First-principles data

- Co₄Zn₃Sn [I4/mmm, #139]: r²SCAN calculated E_gap 0.00 eV
- PtO [Fm-3m, #225]: OFR2 mean atomic volume 11.9 Å^3/atom [lab value: PtO (P42/mmc): volume = 12.34 Å³/atom (diffraction)]
- UFe2In [Fm-3m]: r²SCAN (remark: doubtful) mean atomic volume 17.6 Å^3/atom
- HfPt₂S₂Se₄ [P-3m1, #164], on the lattice of TiPt2S2Se4: HSE06+D3(BJ) calculated E_g^dir 1.138 eV
- MgCd₂Ni₂O₅ [Cm, #8]: PBEsol+DMFT largest long-lived d-shell local moment in the paramagnetic state 1.903 μ_B, largest unscreened (instantaneous) d-shell local moment 1.933 μ_B
- Mg₄Nb₂O₉ [P-3c1, #165]: HSE calculated E_g^dir 5.383 eV
- Fe₄Ni₃ [I4/mmm, #139], -2.4% uniaxial strain along [001]: GGA-PBEsol net spin moment 1.62 μB/atom
- LaH₂Br [R-3m, #166]: r²SCAN+rVV10 mean atomic volume 18.6 Å^3/atom
- HfSSe [P6₃mc, #186], on the lattice of ReSSe: DFT-LDA D(E) averaged from about 0.2 eV below to about 0.2 eV above E_F 0.819 states/eV per atom
- Pb₇SnSe₈ [Fm-3m, #225]: HSE mean atomic volume 29.1 Å^3/atom
- Sr₃NiO₄ [R-3c, #167], on the lattice of Ba3NiO4: r²SCAN highest spin moment of any atom 1.423 μ_B
- K₂NaP [P6₃/mmc, #194]: HSE calculated E_gap 0.98 eV
- As₄N₆O [Pnnm, #58]: MACE-MPA-0 (machine-learned potential) enthalpy of formation 0.42 eV atom⁻¹
- Ba₃Sc₂Cu₂O₅S₂ [I4/mmm, #139]: MACE-MPA-0 (machine-learned potential) (remark: without LO-TO splitting) highest-frequency Γ mode without LO–TO splitting 695 cm⁻¹
- Sb [R-3m, #166]: DFT-LDA D(E) averaged from about 0.2 eV below to about 0.2 eV above E_F 0.222 states/eV per atom
- In6PAs5 [C222], +1% biaxial strain in the (100) plane: r²SCAN mean atomic volume 28.3 Å^3/atom
- Fe₂NiPt [P4/mmm, #123]: SevenNet-0 (machine-learned potential) VRH shear modulus G 32.05 GPa, E_Hill 86.09 GPa, C11 108.6 GPa, C12 102.4 GPa, C13 59.68 GPa, C33 162.2 GPa
- Ni₄Te₃SO₄ [I4mm, #107], spins ferromagnetic: r²SCAN net spin moment 0.33 μB/atom
- BaPdRhGe₂ [F222, #22]: r²SCAN mean atomic volume 22.0 Å^3/atom
- NiCu₅ [Cmmm, #65], at 5 GPa: r²SCAN D(E) averaged from about 0.2 eV below to about 0.2 eV above E_F 0.355 states/eV per atom
- YSe [Fm-3m, #225], on the lattice of YPo: PBEsol+SOC D(E) averaged from about 0.2 eV below to about 0.2 eV above E_F 0.758 states/eV per atom, average Fermi velocity 6.072 10⁵ m/s
- Ba2PdAu3Ga4 [P-4m2]: HSE calculated E_gap 0.00 eV
- TaTi3Bi2P2 [P3m1]: RPA@r²SCAN enthalpy of formation -0.68 eV atom⁻¹
- AlPb₂NbO₆ [Amm2, #38], on the lattice of ScPb2NbO6: r²SCAN calculated E_g^dir 2.810 eV